Within the study of a defect (r2SCAN+rVV10, against HSE06's band edges), Cu on Mg's site in Mg2Sn2AsP3 in C2 is found to have a formation energy of the defect with the Fermi level at mid-gap, under growth conditions that favour it of 0.68 eV and a defect formation energy at mid-gap on the lowest-energy site under the most favorable growth conditions of 0.68 eV.
Cu4ScAl3S8O32 in #12 was studied in r2SCANh, where its E_f equals -1.76 eV atom⁻¹.
Within r2SCAN meta-GGA, Mn6RhPt in P4/mmm is found to have a bulk modulus K of 123 GPa.
The (331) face of full-Heusler GaZrNi2 (spin-paired calculation) was studied in r2SCAN meta-GGA, where its specific surface energy equals 1.88 J/m^2.
Within the study of a defect in HSE06 (with r2SCAN+rVV10's lattice and size correction), a Br_Se center in Bi2Se2S in #62 is found to have an EA − E_VBM of the defect (HSE06) of 1.45 eV, a deepest defect level from the nearest band edge (HSE06) of 0.13 eV and a Br donor level below the conduction band minimum (HSE06) of 0.13 eV.
Within r2SCAN meta-GGA, calcium platinum nitride (Ca3PtN) in #62 is found to have a ρ_calc of 5.15 g cm⁻³, an E_hull (compound itself excluded from the hull) of 37 meV atom⁻¹, a cohesion energy of 4.24 eV atom⁻¹ and an electronic density of states at the Fermi level N(EF) of 0.52 per eV per atom.
NiAs-type nickel bismuthide was studied in DFT (PBEsol), where its bulk modulus K equals 107 GPa.
Within r2SCAN+rVV10, the Sc-Zr-Bi compound ScZr2Bi in #63 is found to have a cell volume per atom of 24.1 Å^3/atom.
Within r2SCAN meta-GGA, the (110) face of Y-Cd compound Y2Cd in #139 is found to have a ΔE_ads of undissociated CH4 at the r²SCAN level of -0.17 eV.
copper tin telluride (Cu2SnTe3) in #44 was studied in r2SCAN meta-GGA, where its cell volume per atom equals 28.9 Å^3/atom.
A Ge_Sb center in BiSbSe3 in #62 was studied in the study of a defect in HSE06 (with r2SCAN+rVV10's lattice and size correction), where its HSE06 donor ionization energy equals 0.80 eV, its EA − E_VBM of the defect (HSE06) equals 0.63 eV and its deepest defect level from the nearest band edge (HSE06) equals 0.63 eV.
The (100) surface of ZrIn in P4/mmm was studied in r2SCAN+rVV10, where its specific surface energy equals 1.76 J/m^2.
Within r2SCAN+rVV10, silver thiophosphate in #31 is found to have a ρ_calc of 4.81 g cm⁻³, an E_hull (compound itself excluded from the hull) of -16 meV atom⁻¹ and a cohesion energy of 3.41 eV atom⁻¹.
Within r2SCAN+rVV10, bismuth phosphide (BiP5) in #2 is found to have an E_f of 0.04 eV atom⁻¹.
Within r2SCAN+U, the (021) face of strontium molybdate(IV) in #12 is found to have a ΔE_H* (anion site) of -0.55 eV.
Within r2SCAN meta-GGA, the Mn-Pd compound MnPd5 in #189 is found to have a Wulff shape elongation of 1, a flatness of the Wulff construction of 1.01, a surface area fraction of the dominant form on the equilibrium crystal shape of 41 %, an area-averaged γ of the equilibrium crystal shape (ECS) of 1.606 J/m^2, a formation energy at a particle size of 5 nm of -0.042 eV atom⁻¹ and a sphericity of the Wulff shape of 0.95.
The (130) surface of Nb3GeC in Cmcm was studied in r2SCAN meta-GGA (remark: on (130), next to Nb), where its r2SCAN E_act for NH3_ads dissociation equals 0.98 eV, its energy of dissociatively adsorbed NH3 with adjacent fragments, using the r²SCAN functional equals -1.45 eV and its DFT-r2SCAN transition-state energy for bond cleavage in NH3 equals -0.089 eV.
Within r2SCAN+rVV10, Rb3Nb(O2)4 in I-42m is found to have an E_f of -1.58 eV atom⁻¹.
Within r2SCAN+rVV10, SmScO3 in Pnma is found to have a bulk modulus K of 182 GPa.
The (0001) face of hafnium tin nitride (Hf3SnN2) in #194 was studied in RPBE (remark: on the Hf side of (0001), nearest to Hf), where its activation barrier Ea for dissociating gaseous N2 on the surface, calculated with the RPBE functional equals 0.02 eV.
palladium indium phosphide (Pd5InP) in #123 was studied in r2SCAN meta-GGA, where its cell volume per atom equals 15.5 Å^3/atom.
ilmenite cadmium metastannate in #148 was studied in a fit to the RPA's screening (on r2SCAN's bands), where its range-separation parameter μ equals 1.42 Å⁻¹.
Within HSE06 hybrid DFT, ZnInGaO4 in R3m is found to have a theoretical E_gap of 3.01 eV. Experimentally, ZnInGaO4 (R-3m) has a band gap of 3.27 eV (powder, optical gap).
Mg2GaPN4 in Pmn21 was studied in HSE06 hybrid DFT, where its theoretical min. direct gap equals 4.05 eV.
A Na_i center in bismuth rhodium bromide (Bi7RhBr8) in #14 was studied in r2SCAN+rVV10, against HSE06's band edges, where its donor CTL below the CB minimum equals 0.27 eV, its acceptor transition level relative to the valence band maximum equals 1.04 eV and its energy separation between the deepest defect level and the nearest band edge equals 0.27 eV.
the Li-Ti-Al compound LiTi7Al24 in #123 was studied in r2SCAN meta-GGA, where its elastic shear modulus equals 90 GPa and its elastic modulus (E) equals 211 GPa.
The (031) face of Y-Th-Ir compound Y2ThIr in #62 was studied in r2SCAN meta-GGA, where its workfunction equals 3.35 eV.
Within PBE0, Li24RuNb7O32 in R3m (remark: the magnetic order is undecided) is found to have a net spin moment of 0.05 μB/atom.
praseodymium scandium niobium oxide (Pr2ScNbO7) in #74 was studied in HSE06 hybrid DFT (remark: 4f moments left out), where its net spin moment equals 0.00 μB/atom.
potassium tantalate in #221 was studied in r2SCANh, where its net spin moment equals 0.00 μB/atom.
A neutral V_O center in olivine-type SmNaGeO4 (O-rich chemical potentials) was studied in HSE06 hybrid DFT, where its E_form equals 3.88 eV.
Within HSE06 hybrid DFT, Al4CdSb4S in #160 is found to have a theoretical min. direct gap of 1.35 eV, a ρ_calc of 4.29 g cm⁻³ and an E_hull (compound itself excluded from the hull) of 7 meV atom⁻¹.